AuGaSe2 (P3m1), on the lattice of AuInSe2 / PBE / density of states within about 0.2 eV of the Fermi level 0.235 states/eV per atom
PtCoGeSi (Pm) / PBE / energy of formation -0.45 eV/atom
tetragonal YPt2InP (P4/nmm, No. 129), P = 5 GPa / PBEsol / density of states within about 0.2 eV of the Fermi level 0.607 states/eV per atom
tetragonal Cs3TaO8 (I-42m, No. 121) / PBEsol / lowest optical phonon at the zone centre (negative if imaginary) 34.06 cm⁻¹ / mean electronic relative permittivity 2.982 / long-wavelength refractive index (mean over directions) 1.727 / birefringence (extraordinary less ordinary index) 0.010
tetragonal KAlTi2O6 (P4/mmm, No. 123) / PBE / density 3.727 g/cm³ / mean distance to the nearest neighbour 2.052 Å / lattice constant a 3.905 Å / lattice constant c 7.531 Å / mean distance from the Al site to its 12 nearest neighbours 2.568 Å
theta-TaN (P-6m2) / r2SCAN+rVV10 / volume 10.8 Å³/atom; vs experiment: volume = 10.78 Å³/atom (diffraction)
Pb2LaNbO6 (Pmm2) / r2SCAN / volume 17.5 Å³/atom
delta3-MoN, (0001) in-plane biaxial strain of -1% / PBE / strain normal to the (0001) plane 0.591 %
trigonal VPtSSe3 (P3m1, No. 156), (0001) in-plane biaxial strain of -3% / PBE+D3(BJ) / strain normal to the (0001) plane 3.746 %
trigonal Al3PAs2 (P3m1, No. 156) / revPBE / elastic constant C13 33.45 GPa / elastic constant C33 143.0 GPa / elastic constant C44 37.83 GPa / Poisson's ratio (Hill average) 0.246 / Vickers hardness (empirical estimate) 6.453 GPa / longitudinal speed of sound in a polycrystal 6.362 km/s
tetragonal Ba3ZrSn2O9 (P4/mmm, No. 123) / rigid-ion Morse (force field) / volume 14.3 Å³/atom
cubic Mg2Pb (Fm-3m, No. 225), P = 6 GPa / PBE+D3(BJ) / volume 23.2 Å³/atom; vs experiment: Mg2Pb (Fm-3m) at ambient pressure: volume = 26.38 Å³/atom (293 K, diffraction)
monoclinic ordered Ta0.25Nb0.75N (C2, No. 5), C2 configuration, 50% heteroatomic pairs / SCAN / density of states within about 0.4 eV of the Fermi level 0.091 states/eV per atom
orthorhombic MgHgZnTe3 (Imm2, No. 44), uniaxial strain ∥ [010]: +1% / PET-OMAD-S (machine-learned potential) / volume 32.0 Å³/atom
CoCu3Al6 (P3m1) / PBE / lattice constant a 4.121 Å / lattice constant c 9.920 Å
triclinic ordered ZnS0.5Se0.25Te0.25 (P1, No. 1), P1 configuration, 58% heteroatomic pairs / PBEsol (remark: doubtful: it includes the strain energy of another functional's geometry) / energy relative to the Cm order 6.287 meV/atom